Simulation summary

When Ga1 O3 Si1 (P3̄1m) is calculated with HSE06, the calculated E_g^dir is 5.44 eV and the calculated band gap in the presence of spin-orbit coupling is 5.44 eV.

We ran HSE06 on Al1 In1 N2 (P3m1) and found that its calculated E_g^dir is 2.16 eV, its calculated band gap in the presence of spin-orbit coupling is 2.15 eV, its ρ is 5.49 g cm⁻³ and its energy relative to the most stable decomposition products is 166 meV per atom. When Al0.5In0.5N (alloy, wurtzite, P63mc) is measured, the optical gap is 2.56 eV (film, sputtered on sapphire, degenerate n-type 10^20-10^21 cm-3, Burstein-Moss shifted).

When Ca3 In2 O6 (Pmc2₁) is calculated with HSE06, the calculated E_g^dir is 3.81 eV and the calculated band gap in the presence of spin-orbit coupling is 3.81 eV.

When Al3 C3 Lu1 (Pbca) is calculated with HSE06, the calculated E_g^dir is 0.74 eV.

When RbThF5 (C2/c) is calculated with HSE06, the calculated E_g^dir is 9.34 eV.

When Cu8SiS6 (Pmn21) is calculated with r²SCAN, the calculated E_g^dir is 1.14 eV. As measured, Cu8SiS6 (phase matching PDF 00-039-1198, Pmn21) has a band gap of 1.84 eV (film, photoluminescence).

When Al1 Ga1 N2 (Pna2₁) is calculated with HSE06, the calculated E_g^dir is 4.44 eV.

We ran HSE06 on C1 N2 Rb2 (C2/m) and found that its calculated E_g^dir is 4.23 eV.

We ran HSE06 on AgZn2InPo4 (I-42m) and found that its calculated E_g^dir is 0.08 eV, its calculated band gap in the presence of spin-orbit coupling is 0.00 eV, its ρ is 7.13 g cm⁻³ and its energy relative to the most stable decomposition products is 8 meV per atom.

When Ge3 Sc1 Te6 (P1̄) is calculated with HSE06, the calculated E_g^dir is 0.90 eV.

When As1 O6 Sb1 W1 (Amm2) is calculated with HSE06, the calculated E_g^dir is 3.58 eV, the ρ is 6.24 g cm⁻³ and the energy relative to the most stable decomposition products is 35 meV per atom.

When Be1 Mg1 Te2 (I4̄2d) is calculated with HSE06, the calculated E_g^dir is 2.86 eV and the calculated band gap in the presence of spin-orbit coupling is 2.57 eV.